DFT results

DFT (r2SCAN) predicts that Sr2AgHg2(AsO4)3 (#142) has a volume of 14.1 Å³ per atom.
DFT (r2SCAN) gives a (110) slab of La3AlTe6 (#36) an ionization energy of 4.60 eV.
G0W0 from r2SCAN gives NaNbO2 (#194) (start: r²SCAN) a least direct gap by G0W0 from r2SCAN of 2.47 eV and an excess of the least direct gap over the band gap by G0W0 from r2SCAN of 0.12 eV.
DFT (r2SCAN) predicts that La3YO6 (R-3) has a shear modulus of 46 GPa and a Young's modulus of 122 GPa.
DFT (r2SCAN) gives TiTaNiAl5 (#25) a theoretical band gap of 0.00 eV.
DFT (r2SCAN) gives MgBe3Se4 (#121) a density of 3.96 g/cm³, an energy above competing phases of 55 meV/atom and a cohesive energy of 3.92 eV/atom.
r2SCAN+rVV10 predicts that 2H-WS2 (temperature: 300) has a lattice thermal conductivity along c at 300 K by the Boltzmann equation in r2SCAN of 1.91 W/(m K) and a rise in the lattice thermal conductivity in r2SCAN with dispersion forces at 300 K with one isotope of each element of 32.9 %. Experiment gives WS2 (P63/mmc) a thermal conductivity of 2.9 W/(m K) (along c, 295 K, frequency-domain thermoreflectance).
DFT (r2SCAN) gives CaPdO2 (#12) a volume of 13.1 Å³ per atom.